crystal; space group; system; functional; theoretical band-gap energy [eV]; experiment
ordered In0.25Ga0.75P0.25Sb0.75; Pmm2; -; HSE06; 0.5; -
Fe2SiTi; Fm-3m; -; LDA; 0.3; Fe2SiTi (full Heusler L2_1, Fm-3m): band gap 0.4 eV (film, 300 K, optical absorption)
BeCd2MgTe4; P-42m; under biaxial strain of -1.6% in the (001) plane; HSE06; 2.3; -
Pb3S4Se2Sn3; P3m1; +2% [0001] uniaxial strain; B3PW91; 1.0; -
Ga2S2Te; Cc; -; HSE06; 2.7; -
SnPb2SiO8; Immm; -; LDA; 0.0; -
Ni2B; P63/mmc; on the lattice of Pt2B; LDA; 0.0; unstrained Ni2B (I4/mcm): band gap 0 eV (metallic, no gap)
Ag3Cu2La; P6/mmm; cell parameters taken from LaPt2Ag3; HSE06; 0.0; -
AgInSnTe4; I-4; -; DD-r²SCANH; 1.4; -
AgSn2Te3; Immm; +2% uniaxial strain along [010]; PBEsol; 0.0; -
LaLuMg3Sc; I4/mmm; -; HISS; 0.0; -
scheelite-type lutetium vanadate; I4_1/a; shear strain of +1.5% between the [100] and [001] directions; TASK; 3.3; unstrained LuVO4 (I41/amd): band gap 3.76 eV (optical absorption)
Rb4H2ClBr; P2/m; at 6 GPa; HSE06; 4.8; -
Br6CsLiRbRh; P3m1; -; HSE06; 2.8; -
Ga2AsSb; Pmm2; -; PBEsol; 0.0; GaAs0.5Sb0.5 (alloy, F-43m): band gap 0.81 eV
NiAs-type CuSn; P6_3/mmc; under biaxial strain of +2% in the (0001) plane; r²SCAN+SOC; 0.0; -
WSnO4; Pnna; +1.5% biaxial strain in the (001) plane; LAK; 1.8; unstrained WSnO4 (α, Pnna): band gap 1.7 eV (approximate)
AlAuLa4; P4/mmm; -; PBEsol; 0.0; -
GaIn2P3; P3m1; (0001) in-plane biaxial strain of -2.25%, no out-of-plane cell relaxation; QSGW; 1.9; -
ordered In0.2Al0.8N; R-3m; pressure: 8 GPa; vdW-DF; 3.2; In0.2Al0.8N (alloy, P63mc): band gap 4.24 eV (film, along c, 300 K, spectroscopic ellipsometry)
scheelite-type YVO4; I41/a; -1% uniaxial strain along [001]; LDA; 2.7; unstrained YVO4 (I41/amd): band gap 3.8 eV
C2NbV2; C2/c; -; HISS; 0.0; -
ordered Cs0.2K0.6Na0.2H; Cm; -; LDA; 2.1; -
CdGeO5Si; C2/c; -; DD-RSH-CAM; 5.6; -